Calculated properties

Compound	experimental value	Method	Isotropic shear modulus [GPa]	Isotropic Young's modulus [GPa]	Isotropic Poisson's ratio	Elastic constant C11 [GPa]	Elastic constant C12 [GPa]	Elastic constant C13 [GPa]
cubic BAs	shear modulus = 128 GPa (zincblende, single crystal, averaged), Young's modulus = 388 GPa (cubic, single crystal), Poisson's ratio = 0.22 (cubic), C11 = 291 GPa (single crystal, 295 K, picosecond interferometry), C12 = 79.5 GPa (zinc blende, single crystal, from C11 and literature bulk modulus)	revTPSS	129	295	0.148	278	70.6	70.6